Computed values

[GFN1-xTB (tight binding)] orthorhombic ordered Si0.5Ge0.5 (Pmma): mean atomic volume = 23 A^3/atom
[DFT (PBE)] TaV2MoSe6 (R3), +1.5% biaxial strain in the (0001) plane (remark: doubtful): cell parameter a = 6.432 angstrom, unit cell dimension c = 17.31 angstrom, mass density = 6.847 g cm⁻³, mean nearest-neighbor separation = 2.557 angstrom, shortest V–neighbor distance in the first coordination shell = 2.542 angstrom, first-shell V bond distance (max.) = 2.858 angstrom
[DFT (PBE)] Pt (Fm-3m): incompressibility = 253 GPa; vs measured: bulk modulus 277 GPa (isothermal)
[GFN1-xTB (tight binding)] InAlP2 (R3m), +2.4% uniaxial strain along [11-20]: strain-induced change in total energy = 3.165 meV/atom, applied uniaxial stress (σ > 0 for tension) = 1.798 GPa
[DFT (PBEsol)] Al2AsBi (R3m): mean atomic volume = 27 A^3/atom
[GFN1-xTB (tight binding)] wurtzite AlP (P63mc), +1% uniaxial strain along [1-100]: mean atomic volume = 22 A^3/atom
[PET-OMat-S (machine-learned potential)] rhombohedral copper indium telluride (R-3m): elastic tensor component C44 = 29.09 GPa, ν_VRH = 0.352, polycrystalline longitudinal sound velocity = 3.394 km s⁻¹, shear sound speed (polycrystalline) = 1.623 km s⁻¹, elastic Debye temperature θD = 185.3 K; vs measured: CuInTe2 (I-42d): longitudinal speed of sound 3.52 km/s (at room temperature, by ultrasonic pulse-echo, on a polycrystal), transverse speed of sound 1.85 km/s (at room temperature, by ultrasonic pulse-echo, on a polycrystal), Debye temperature 195 K (calorimetric, specific heat); CuInTe2 (I-42d): Poisson's ratio 0.313
[SevenNet-0 (machine-learned potential)] monoclinic TaWMo2N2 (P21/m), +1.5% uniaxial strain along [100]: strain-induced change in total energy = 1.312 meV/atom, applied uniaxial stress (σ > 0 for tension) = 2.255 GPa
[DFT (PBE)] orthorhombic RhCo3 (Pmm2): density of states within about 0.2 eV of the Fermi energy = 1.057 states/eV per atom, ⟨vF⟩ = 2.870 10⁵ m/s, spin polarization around the Fermi energy = -36.71 %, maximum atom-resolved spin moment = 1.786 Bohr magnetons
[DFT (PBEsol)] orthorhombic ordered Sn0.5Ge0.5Se2 (Cmmm): density of states within about 0.2 eV of the Fermi energy = 0.491 states/eV per atom
[r2SCAN meta-GGA] rhombohedral octalithium plumbate (R-3) (remark: doubtful: it includes the strain energy of another functional's geometry): enthalpy of formation = -1.9 eV/atom
[DFT (PBEsol)] monoclinic RhCoAu2 (C2/m): magnetic moment = 0.6 Bohr magnetons per atom
[DFT (PBEsol)] rhombohedral In5Cl9 (R-3c), at 6 GPa: mean atomic volume = 22 A^3/atom
[DFT (PBEsol)] BiSbSe3, 2D sheet, +2% biaxial strain in its plane: strain-induced change in total energy = 5.743 meV/atom, average in-plane stress (tensile positive) = 1.666 N/m
[DFT (PBE)] tetragonal Sr2Fe2O5 (P4/mmm): calculated band-gap energy = 0.0 eV; vs measured: Sr2Fe2O5 (Ima2): band gap 2.0 eV (film, optical transmission edge)
[DFT (PBE)] RuMoN2 (R-3m): density of states within about 0.2 eV of the Fermi energy = 0.727 states/eV per atom, ⟨vF⟩ = 4.518 10⁵ m/s
[DFT (PBEsol)] monoclinic ordered Cd0.75Zn0.25Se (Pm): harmonic average of the effective mass of holes over crystal directions = 0.189 m_e, G_VRH = 17.14 GPa, Young's modulus (Voigt–Reuss–Hill average) = 46.54 GPa, ν_VRH = 0.358, polycrystalline longitudinal sound velocity = 3.720 km s⁻¹
[r2SCAN meta-GGA] trigonal KMgLuH6 (P3m1): mean atomic volume = 10 A^3/atom
[PBE+U] tetragonal Cs5Ni2FeO6 (I-42d): enthalpy of formation = -1.3 eV/atom
[DFT (PBE)] MgHgB4C4 (P2/m): mass density = 4.177 g cm⁻³, mean nearest-neighbor separation = 1.761 angstrom, cell parameter a = 4.628 angstrom, b lattice parameter = 2.743 angstrom, unit cell dimension c = 10.04 angstrom, conventional unit cell angle β = 99.53 degrees
[DFT (PBE)] BiSbO4 (Cmmm): mass density = 7.406 g cm⁻³, mean nearest-neighbor separation = 2.073 angstrom, cell parameter a = 7.195 angstrom, b lattice parameter = 7.434 angstrom, unit cell dimension c = 3.310 angstrom, average Sb-site bond length (6 nearest neighbors) = 2.057 angstrom
[DFT-LDA] TiNbGe4 (F222): density of states within about 0.2 eV of the Fermi energy = 0.347 states/eV per atom
[SevenNet-0 (machine-learned potential)] hexagonal La2ScAlO6 (P-6m2) (remark: without LO-TO splitting): ω_max(Γ) = 845 1/cm
[DFT (PBE)] CuPt-ordered GaP0.5As0.5: mass density = 4.579 g cm⁻³, mean nearest-neighbor separation = 2.411 angstrom, cell parameter a = 3.976 angstrom, unit cell dimension c = 19.49 angstrom, average Ga-site bond length (4 nearest neighbors) = 2.436 angstrom